Within r2SCAN, Ce₃Tl (Pm3̄m, No. 221) is found to have a volume per atom of 29.5 Å3/atom. Measurements on it find a volume of 31.46 Å³/atom (diffraction).

Li₂BeAlH₆ (P3̄, No. 147) was studied in r2SCAN, where its net spin moment equals 0.00 Bohr magnetons per atom.

Within r2SCAN+rVV10, Cu2FeGaS4 (C2) is found to have a largest atom-resolved magnetic moment of 3.35 μ_B, a saturation magnetic polarisation J_s of 0.00 T and a FM stabilisation energy against the most favourable competing order of -344 meV per magnetic atom.

Within r2SCAN, K₂LiFeH₆ (Fm3̄m, No. 225) is found to have a largest atom-resolved magnetic moment of 0.87 μ_B, a saturation magnetic polarisation J_s of 0.00 T and a FM stabilisation energy against the most favourable competing order of -1 meV per magnetic atom.